At the DFT (PBE) level, S4 Sn1 V1 (Imma, No. 74) shows a formation energy per atom of -0.54 eV/atom. According to PET-MAD-S 1.6 (machine-learned potential), Al1 Cu1 Ge1 Se4 (I-4, No. 82) (under biaxial strain of +1% in the (100) plane) has a volume of 23.7 Å3/atom. At the PET-MAD-S 1.6 (machine-learned potential) level, Ca1 H3 Hg1 (R3c, No. 161) shows a single-crystal elastic constant C11 of 62.70 GPa, a single-crystal elastic constant C12 of 42.63 GPa, a single-crystal elastic constant C13 of 27.69 GPa, a single-crystal elastic constant C33 of 45.61 GPa and a single-crystal elastic constant C44 of -7.29 GPa. According to r2SCAN meta-GGA, SbSe3 (P4/mmm) (+1.8% shear strain between [001] and [100]) (remark: without LO-TO splitting) has a highest phonon wavenumber at q = 0 (without LO–TO splitting) of 116 cm⁻¹. At the HSE06@PBE level, a 2D sheet of ordered Sb2S1.5Se1.5 (remark: doubtful) shows a conduction band minimum below the vacuum level of 4.37 eV. According to DFT (PBEsol), LaAg3Si2 (P6/mmm) has a volume of 19.0 Å3/atom. According to DFT (PBEsol), Nb1 O4 W1 (Cmmm, No. 65) (under biaxial strain of +1.2% in the (001) plane) has an average DOS within approximately ±0.2 eV of the Fermi level of 0.496 states/eV per atom, an energy difference ΔE with respect to the unstrained lattice of 5.354 meV/atom and an average in-plane stress (tensile positive) of 6.576 GPa. At the r²SCAN+D3(BJ) level, BiSbSe3 (R3m) shows a calculated minimum vertical band gap of 0.378 eV. According to EAM (force field), FeCoPdNi (Pmmm) (-3% uniaxial strain along [010]) has an energy difference ΔE with respect to the unstrained lattice of 2.201 meV/atom and a uniaxial stress σ (positive in tension) of -1.676 GPa. At the vdW-DF2 level, Ga2 Y1 (P6/mmm, No. 191) shows a volume of 22.8 Å3/atom. When it is measured, the volume is 21.05 Å³/atom (diffraction). At the DFT (PBEsol) level, ordered Sn0.25Si0.75O2 (Pmmm, No. 47) (under biaxial strain of +2% in the (001) plane) shows a volume of 9.3 Å3/atom. According to SevenNet-l3i5 (machine-learned potential), Ba4SbNbS8 (C2/m) (-2.4% uniaxial strain along [010]) has a volume of 28.2 Å3/atom. According to PBE+D3(BJ), ordered AlTe0.25Se0.25S0.5 (P3m1, No. 156) (ε_[11-20] = +3%, uniaxial) has a volume of 24.6 Å3/atom. According to DFT (PBE), TaN (P63mc) has an average DOS within approximately ±0.2 eV of the Fermi level of 0.214 states/eV per atom, an average vF of 3.087 10⁵ m/s, a G_Hill of 70.36 GPa, a Young's modulus (Voigt–Reuss–Hill average) of 192.9 GPa, a single-crystal elastic constant C11 of 316.9 GPa and a single-crystal elastic constant C12 of 169.8 GPa. Experimentally, TaN (hcp) has a Young's modulus of 575.6 GPa. At the DFT (PBEsol) level, HfO2 (P42/nmc) (+2.4% uniaxial strain along [001]) shows a lattice parameter a of 3.556 angstrom, a c-axis lattice parameter of 5.268 angstrom, a density ρ of 10.49 g/cm3, an average nearest-neighbor distance ⟨dNN⟩ of 2.057 angstrom, a smallest first-neighbour distance of hafnium of 2.057 angstrom and a longest Hf bond length in the first coordination shell of 2.057 angstrom. Measurements on unstrained HfO2 (phase not stated) find a density of 10.01 g/cm³. At the DFT (PBE) level, a 2D sheet of Ge1 S1 Sb2 Te3 (uniaxial strain of +3% in the sheet plane, transverse to the shortest primitive vector, no Poisson relaxation) (remark: doubtful: the k-points may have missed a band edge, or a crossing of bands) shows a directionally averaged hole effective mass (harmonic mean) of 0.296 m_0. According to DFT (PBEsol), Sc4Ga3N7 (Cm) (on the lattice of Sc4In3N7) has a directionally averaged hole effective mass (harmonic mean) of 0.465 m_0. At the DFT (PBE) level, ordered Cd0.25Zn0.75O (P-4m2, No. 115) shows a formation energy per atom of -1.31 eV/atom. At the DFT (PBEsol) level, ordered In0.25Ga0.75As (Amm2, No. 38) (+4.5% equibiaxial strain in (001), other strain components zero) shows an energy difference ΔE with respect to the unstrained lattice of 38.64 meV/atom and an average in-plane stress (tensile positive) of 5.284 GPa. At the PBE+D3(BJ) level, B1 AgCl (under biaxial strain of -1% in the (111) plane) shows an energy difference ΔE with respect to the unstrained lattice of 0.195 meV/atom and an average in-plane stress (tensile positive) of -0.199 GPa. According to DFT (PBEsol), I5 Pb2 Rb1 (I4/mcm, No. 140) (at a pressure of 6 GPa) has a volume of 31.1 Å3/atom. At the DFT (PBEsol) level, ordered Cs0.5K0.5YCdN2 (I-42m, No. 121) (under biaxial strain of -1.6% in the (001) plane) shows a lattice parameter a of 5.803 angstrom, a c-axis lattice parameter of 13.34 angstrom, a density ρ of 4.660 g/cm3, an average nearest-neighbor distance ⟨dNN⟩ of 2.427 angstrom, a smallest first-neighbour distance of potassium of 3.077 angstrom and a longest K bond length in the first coordination shell of 3.273 angstrom. At the SevenNet-l3i5 (machine-learned potential) level, Al2 As1 B1 Sb2 (P3m1, No. 156) shows a single-crystal elastic constant C44 of 19.19 GPa. According to PBE+D3(BJ), a 2D sheet of ordered In0.5AlGa0.5Se3 (under an in-plane biaxial strain of +3.6%) has a directionally averaged hole effective mass (harmonic mean) of 0.626 m_0. According to DFT (PBEsol), Ge1 O8 Zr3 (I-42m, No. 121) (under biaxial strain of +0.8% in the (001) plane) has a strain perpendicular to the (001) plane of -0.534 %. According to r²SCAN+rVV10+SOC, PbSb2O6 (P-31m) (+1.6% biaxial strain in the (10-10) plane) has an electron effective mass of 0.40 m_0. At the r2SCAN meta-GGA level, a 2D sheet of Br1 O1 V1 (under an in-plane biaxial strain of +1%) shows a net spin moment of 0.67 μ_B/atom. At the PET-OMat-S+D3(BJ) (machine-learned potential) level, a 2D sheet of In1 Sb1 Se3 (cell parameters taken from BiSbSe3) (remark: without LO-TO splitting) shows a highest phonon wavenumber at q = 0 (without LO–TO splitting) of 195 cm⁻¹. According to DFT-LDA, C5 Hf2 Mo2 Nb2 (Cm, No. 8) (under biaxial strain of +0.8% in the (001) plane) has an average DOS within approximately ±0.4 eV of the Fermi level of 0.358 states/eV per atom. According to r2SCAN meta-GGA, Al10 Nb1 W1 (R-3, No. 148) (+2% strain along the [0001] axis, no transverse cell relaxation) has a calculated Eg of 0.00 eV. At the PET-OMat-S (machine-learned potential) level, Au1 Cu2 Sn3 (P-3m1, No. 164) shows an incompressibility of 75 GPa. At the DFT (PBE) level, Ba1 O3 P1 (P2_1/c, No. 14) shows a volume of 17.9 Å3/atom.